DFT results

Ca2ZnSeO6 (R3), on the lattice of Ca2ZnWO6 | DFT-r2SCAN | computed E_g: 1.5 eV
Au1 In2 Pd2 (#107), on the lattice of AuCu2In2 | DFT-HSE06 | computed E_g: 0.0 eV
SrAu3Sn (P4/nmm) | DFT-PBEsol | computed E_g: 0.0 eV
Ba2 Bi1 O6 Ta1 (#25), -3% uniaxial strain along [010], other dimensions held | HSE06@PBE | computed E_g: 2.9 eV [expt.: Ba2 Bi1 O6 Ta1 (R-3): band gap = 3.2 eV (film, 40 nm, optical absorption)]
Al2 Mg2 Mn1 S6 (#12) | PBEsol+SOC | computed E_g: 0.7 eV
Cd1 O6 Sr1 Ta1 Y1 (#216), on the lattice of SrMgYTaO6 | B3LYP | computed E_g: 3.4 eV
Ba1 Cu1 Se3 Sn1 (#11) | DFT-HSE06 | computed E_g: 0.0 eV
C12H4F4Br2O2 (#2) | r2SCAN+D4 | computed E_g: 1.4 eV
Ge1 S2 (#92) | DFT-PBEsol | computed E_g: 1.7 eV [expt.: Ge1 S2 (amorphous): optical gap = 3.15 eV]
Ti2InN (R-3m) | DFT-HSE06 | computed E_g: 0.0 eV [expt.: Ti2InN (Cr2AlC type, P63/mmc): band gap = 0 eV (a metal, no gap)]
F5 Ge1 Sb1 (#1) | DFT-HSE06 | computed E_g: 5.6 eV
C1 Pb1 Y3 (#221), +0.8% biaxial strain in the (110) plane | DFT-PBEsol | computed E_g: 0.0 eV